Lattice constant c, by material and method

RbZnSb (P63/mmc)
- expt.: 11.1 Å (single crystal, 100 K, single-crystal X-ray diffraction)
- calculated, HSE06: 11.34 Å
- calculated, r2SCAN: 11.28 Å

2H-YCuO2 (P63/mmc)
- expt.: 11.42 Å (powder)
- calculated, PBEsol: 11.29 Å
- calculated, PBE: 11.45 Å
- calculated, HSE06: 11.41 Å

TlAgSe2 (P-31m)
- expt.: 8.25 Å (298 K)
- calculated, vdW-DF-cx: 7.473 Å
- calculated, OFR2: 7.335 Å
- calculated, PBEsol: 7.325 Å

Ta3Se12I (P4/mnc)
- expt.: 19.049 Å (single crystal, 300 K, single-crystal X-ray diffraction)
- calculated, PBEsol: 19.03 Å